Simulation summary

crystal; space group; case; method; remark; result; lab value
AcAgOSe; P4/nmm; -; DFT-HSE06; -; lowest Γ-point phonon frequency excluding acoustic modes (imaginary reported as negative) 42.92 1/cm; -
rhombohedral RbLi2P; R-3m; -; DFT-PBEsol; -; average volume per atom 23.1 Å3/atom; -
orthorhombic Au2NiAg3In2; C222; -; WC; doubtful: it includes the strain energy of another functional's geometry; mixing energy relative to AuAg2In and AuNi2In in the I-4m2 structure 32.67 meV per atom; -
InTa3B8; P6/mmm; -; HISS+SOC; -; average volume per atom 10.4 Å3/atom; -
trigonal CoNiW2As4; P-3m1; keeping the CoNiW2P4 lattice; DFT-HSE06; -; lowest Γ-point phonon frequency excluding acoustic modes (imaginary reported as negative) 110.4 1/cm; -
hexagonal Mn5Fe; P-62m; -; DFT-PBEsol; -; average volume per atom 10.2 Å3/atom; -
D019 Fe3Ga; -; -; r2SCAN+SOC; -; theoretical VBM–CBM gap 0.00 eV; -
monoclinic Pb2ZnO2Br2; C2/m; keeping the Pb2ZnO2I2 lattice; r2SCAN+rVV10; -; lowest Γ-point phonon frequency excluding acoustic modes (imaginary reported as negative) 42.77 1/cm; -
trigonal Cd2HgZnTe4; P3m1; -; DFT-HSE06; -; "cell parameter a 4.559 Å; lattice constant c 15.01 Å; ρ 6.153 g/cm³; mean NN distance 2.774 Å; shortest Cd–neighbor distance in the first coordination shell 2.819 Å; longest Cd bond length in the first coordination shell 2.845 Å"; -
Ge3S5Se; Cm; -; r2SCAN+D3(BJ); -; lowest Γ-point phonon frequency excluding acoustic modes (imaginary reported as negative) 75.39 1/cm; -
rhombohedral NaLa2FeO6; R-3; -; DFT-r2SCAN; -; ΔEf -2.67 eV per atom; -
trigonal ZrTaSnSe6; P3m1; -; HSE12s+SOC; -; density of states within about 0.2 eV of the Fermi energy 0.258 states/eV per atom; -
orthorhombic InAlAsSb; Pmm2; -; MACE-MPA-0 (machine-learned potential); -; average volume per atom 29.2 Å3/atom; -
monoclinic ordered MgSe0.75Te0.25; Cm; -; DFT-PBEsol; -; "mean clamped-ion dielectric constant 5.030; directionally averaged long-wavelength refractive index 2.243"; -
BiSeBr; P63mc; +2.25% biaxial strain in the (0001) plane, other dimensions held; PET-MAD-S 1.6+D3(BJ) (machine-learned potential); -; "ΔE vs. the undeformed cell 6.588 meV per atom; half-trace of the in-plane stress tensor (compression negative) 1.433 GPa"; -
cubic PtPb2; Fm-3m; -; DFT-r2SCAN; -; "ρ 13.13 g/cm³; mean NN distance 2.925 Å; cell parameter a 6.756 Å; avg. NN distance at the Pb site (4 neighbors) 2.925 Å"; -
beta-beryllium oxide; -; -0.5% [001] uniaxial strain; r2SCAN0; -; theoretical VBM–CBM gap 10.39 eV; unstrained BeO (P63mc): band gap = 10.5 eV
orthorhombic Zn3Se2Te; C222; -; DFT-HSE06; -; theoretical min. direct gap 1.150 eV; -
InGaSbP; P4/nmm; -; r2SCAN+SOC; -; ΔEf 0.06 eV per atom; -
tetragonal ordered Cs0.5K1.5S; P-4m2; -; DFT (LDA); -; theoretical VBM–CBM gap 1.71 eV; -
rhombohedral ordered Cd0.6Mg0.4S; R3m; -; PET-MAD-S 1.6 (machine-learned potential); -; "average lattice thermal conductivity at 300 K 8.084 W/mK; κL perpendicular to c at 300 K 9.820 W/mK; c-axis lattice thermal conductivity at 300 K 4.612 W/mK; lattice thermal conductivity (κxx + κyy + κzz)/3 at 300 K with one isotope per element 8.370 W/mK"; -
Si2Ge3C; Imm2; +1% biaxial strain in the (001) plane, other dimensions held; DFT-r2SCAN; -; lowest Γ-point phonon frequency excluding acoustic modes (imaginary reported as negative) 109.0 1/cm; -
La3YLu2Se3S3; Cm; -; DFT-PBEsol; -; average volume per atom 23.1 Å3/atom; -
tetragonal KNaSn2Bi2; P4mm; -; PET-MAD-S 1.6 (machine-learned potential); -; lowest Γ-point phonon frequency excluding acoustic modes (imaginary reported as negative) 32.42 1/cm; -
rhombohedral InAl5N6; R3; -; PET-OMAD-S (machine-learned potential); -; "elastic stiffness constant C44 90.93 GPa; polycrystalline Poisson's ratio ν (Hill average) 0.269; Vickers hardness (empirical model) 15.22 GPa; polycrystalline longitudinal elastic wave velocity vl 8.793 km s⁻¹; transverse wave speed cT in a polycrystalline solid 4.946 km s⁻¹; Debye temperature (elastic) 732.1 K"; -
tetragonal YAuIn5; P4/mmm; -; optB88-vdW; -; average volume per atom 25.1 Å3/atom; -
orthorhombic Mg2AsN3; Cmc2_1; -; DFT-HSE06; -; theoretical VBM–CBM gap 4.10 eV; -
trigonal Pb2SnSTe2; P3m1; -; DFT-r2SCAN; -; "cell parameter a 4.445 Å; lattice constant c 10.98 Å; ρ 7.247 g/cm³; mean NN distance 3.059 Å; shortest Te–neighbor distance in the first coordination shell 3.100 Å; longest Te bond length in the first coordination shell 3.349 Å"; -
KNbO3; Amm2; +0.8% biaxial strain in the (010) plane; optB88-vdW; -; "ΔE vs. the undeformed cell 1.624 meV per atom; half-trace of the in-plane stress tensor (compression negative) 2.429 GPa"; -
triclinic Bi3SbO8; P-1; -; MACE-MPA-0 (machine-learned potential); -; "transverse wave speed cT in a polycrystalline solid 2.421 km s⁻¹; Debye temperature (elastic) 325.5 K"; -
beta-cristobalite SiO2; I-42d; -; DFT-HSE06; -; average volume per atom 15.4 Å3/atom; SiO2 (P3221): volume = 12.56 Å³/atom (diffraction)
monoclinic Ba3Mg2CdO6; C2; -; MACE-MPA-0+D3(BJ) (machine-learned potential); -; "transverse wave speed cT in a polycrystalline solid 2.445 km s⁻¹; Debye temperature (elastic) 311.2 K"; -